Calculated properties

InY2La [P4/mmm, no. 123]
functional: LDA
V/N: 28 Å3/atom

chalcopyrite SnZnAs2, [001] axis strained uniaxially by -1.6%
functional: PBEsol+U
V/N: 25 Å3/atom
measured: unstrained SnZnAs2 (I-42d): volume = 25.04 Å³/atom (diffraction)